[PET-OMat-S (machine-learned potential)] RhNiAl2 (P4/mmm): shear modulus (Hill average) = 73.53 GPa, Young's modulus (Hill average) = 193.1 GPa, elastic constant C11 = 240.2 GPa, elastic constant C12 = 125.3 GPa, elastic constant C13 = 152.9 GPa, elastic constant C33 = 208.6 GPa
[HSEsol] FeAsS (P21/c), -4.5% biaxial strain in the (100) plane, other dimensions held (remark: doubtful): calculated band gap = 1.41 eV; vs experimental value: unstrained FeAsS (P21/c): band gap = 0.78 eV
[PET-OMat-S (machine-learned potential)] monoclinic As2Mn3P2W (Pm), +3.6% biaxial strain in the (001) plane: volume = 14.7 Å³/atom
[MACE-MPA-0 (machine-learned potential)] Nb2MnFe (P4/mmm): elastic constant C44 = 63.47 GPa, Poisson's ratio (Hill average) = 0.348, longitudinal speed of sound in a polycrystal = 5.944 km/s, transverse speed of sound in a polycrystal = 2.866 km/s, elastic Debye temperature = 394.2 K
[PBE] tetragonal MoSe6W (P4mm): lowest optical phonon at the zone centre (negative if imaginary) = -85.97 cm⁻¹
[LDA] trigonal SSeZn2 (P3m1), +1.5% biaxial strain in the (0001) plane: calculated smallest direct gap = 1.363 eV
[rev-vdW-DF2] moschelite (mercurous iodide), +1.5% uniaxial strain along [100], other dimensions held: energy relative to the unstrained cell = 0.266 meV/atom, uniaxial stress, positive in tension = 0.181 GPa
[PBEsol] MoSSe, ultrathin sheet (remark: without LO-TO splitting): top optical phonon = 428 cm-1
[PET-OMat-S (machine-learned potential)] orthorhombic MoSe8W3 (Pmm2) (remark: doubtful: it includes the strain energy of another functional's geometry): energy of formation = -0.57 eV/atom
[LDA] rhombohedral MgS5Zn4 (R3m), +1% biaxial strain in the (0001) plane: mean electron mass = 0.18 m_e
[r2SCAN] monoclinic Cr3N8Nb2Ti3 (Pm) (remark: doubtful: it includes the strain energy of another functional's geometry): energy of formation = -1.28 eV/atom
[r²SCAN+rVV10] monoclinic S4SnW (P2/m): volume = 21.2 Å³/atom
[rVV10] rhombohedral AsGaP2Te6 (R3) (remark: doubtful): mean distance from the Te site to its first shell of neighbours = 2.548 Å
[PBE+D3(BJ)] WSeTe (P-6m2), +1% biaxial strain in the (0001) plane: lattice constant a = 3.419 Å, lattice constant c = 13.22 Å, density = 9.684 g/cm³, mean distance to the nearest neighbour = 2.638 Å, shortest distance from W to its first shell of neighbours = 2.565 Å, longest distance from W to its first shell of neighbours = 2.712 Å
[PBEsol] orthorhombic tridymite (silica) (C2221), -1.5% uniaxial strain along [010]: calculated smallest direct gap = 5.616 eV; vs experimental value: unstrained SiO2 (P42/mnm): optical gap = 8.75 eV (single crystal, 290 K, optical absorption threshold)
[PBEsol] cubic Al3GaN4 (Pm-3m): lattice constant a = 4.098 Å, density = 4.988 g/cm³, mean distance to the nearest neighbour = 2.049 Å, shortest distance from Al to its first shell of neighbours = 2.049 Å, longest distance from Al to its first shell of neighbours = 2.049 Å
[GFN1-xTB (tight binding)] 2H-silicon carbide, started as wurtzite: energy relative to the P3m1 structure = 28.68 meV/atom
[PBE] orthorhombic Ir2O8RuW (Pmmm): longest distance from Ru to its first shell of neighbours = 2.012 Å
[PBEsol] monoclinic Ge2N8SiSn3 (C2/m), -1% uniaxial strain along [001]: mean electron mass = 0.16 m_e
[PBE] tetragonal C4HfMgOs2 (P4mm): energy of formation = 0.36 eV/atom
[LDA] trigonal Al2InN4Sc (P3m1): mean electronic relative permittivity = 5.900
[PBEsol+D3(BJ)] tetragonal BaGaIn2NaP4 (P-42m) (remark: doubtful): density of states within about 0.2 eV of the Fermi level = 0.054 states/eV per atom
[SevenNet-0 (machine-learned potential)] monoclinic TiW7 (P2/m): energy of formation = -0.10 eV/atom
[PBEsol] YSc3AlInN6 (Pmm2), +1.6% uniaxial strain along [100], other dimensions held: mean distance to the nearest neighbour = 2.240 Å, shortest distance from N to its first shell of neighbours = 2.161 Å, longest distance from N to its first shell of neighbours = 2.333 Å
[PET-OMAD-S (machine-learned potential)] tetragonal O6SeW (P4mm): elastic constant C44 = 38.84 GPa
[PBEsol] tetragonal AlN4ScY2 (P-42m) (remark: doubtful): mean electronic relative permittivity = 6.720
[PBE] tetragonal Ca2Ni6P5 (I4/mmm): density of states within about 0.4 eV of the Fermi level = 0.553 states/eV per atom
[GFN1-xTB (tight binding)] orthorhombic Al2AsInP2 (Imm2): volume = 23.1 Å³/atom
[RPBE] cubic GaMg3N (Pm-3m): energy of formation = -0.30 eV/atom
[SevenNet-0+D3(BJ) (machine-learned potential)] rhombohedral GaInS2 (R3m) (remark: without LO-TO splitting): top optical phonon = 316 cm-1
[optB88-vdW] tetragonal In3N6Sc2Y (P4mm), P4mm order with 40% unlike pairs: calculated band gap = 0.63 eV
[PBEsol] Mo2STe3, ultrathin sheet (remark: doubtful): electron affinity = 3.63 eV